Simulation summary

trigonal CsMgBiBr6 (P312)
functional: DFT (LDA)
cell volume per atom: 37.0 Å³ per atom

Zn4Se3Te (R3m)
functional: PET-OMat-S (machine-learned potential)
cell volume per atom: 25.1 Å³ per atom

TiMo2 (Cmcm)
functional: SevenNet-0 (machine-learned potential)
cell volume per atom: 15.9 Å³ per atom

tetragonal Zr2MoMg (P4/mmm)
functional: DFT-r2SCAN
cell volume per atom: 20.6 Å³ per atom

tetragonal Fe2B (I4/mcm), at 16 GPa
functional: MACE-MPA-0 (machine-learned potential)
cell volume per atom: 8.4 Å³ per atom
expt.: Fe2B (I4/mcm) at ambient pressure: volume 9.24 Å³/atom (diffraction)

cubic PdCu4Sb (F-43m)
functional: MACE-MPA-0 (machine-learned potential)
cell volume per atom: 14.2 Å³ per atom

rhombohedral ZnS (R3m)
functional: MACE-MPA-0 (machine-learned potential)
cell volume per atom: 20.2 Å³ per atom
expt.: ZnS (4-layer polytype, P63mc): volume 19.81 Å³/atom (diffraction)

trigonal Nb3TiC2Sn2 (P3m1)
functional: TM
cell volume per atom: 15.3 Å³ per atom

trigonal MgBe5S2Te4 (P3m1)
functional: TPSSh
cell volume per atom: 21.4 Å³ per atom

AlB2-type CrB2
functional: HISS
cell volume per atom: 7.9 Å³ per atom
expt.: volume 7.82 Å³/atom (diffraction)

monoclinic V3Zn6Al2Ga (C2/m), under 2 GPa
functional: DFT-PBEsol
cell volume per atom: 13.3 Å³ per atom

TiNi2Al (P4/mmm)
functional: mBEEF
cell volume per atom: 12.5 Å³ per atom

cubic ZrMoZn4 (F-43m), (111)-plane biaxial strain: -0.5%
functional: DFT-PBEsol
cell volume per atom: 14.5 Å³ per atom

BaZnOS (P63mc)
functional: PBEsol+D3(BJ)
cell volume per atom: 20.5 Å³ per atom
expt.: BaZnOS (Cmcm): volume 19.47 Å³/atom (240 K, diffraction)

tetragonal Rb2Sc2F4Br3Cl (I4mm)
functional: r2SCAN+D3(BJ)
cell volume per atom: 24.5 Å³ per atom

cubic RbNbF3 (Pm-3m)
functional: DFT-PBEsol
remark: doubtful: the cells may be in different spin or electronic states, so their differences needn't come from the stated change
cell volume per atom: 15.7 Å³ per atom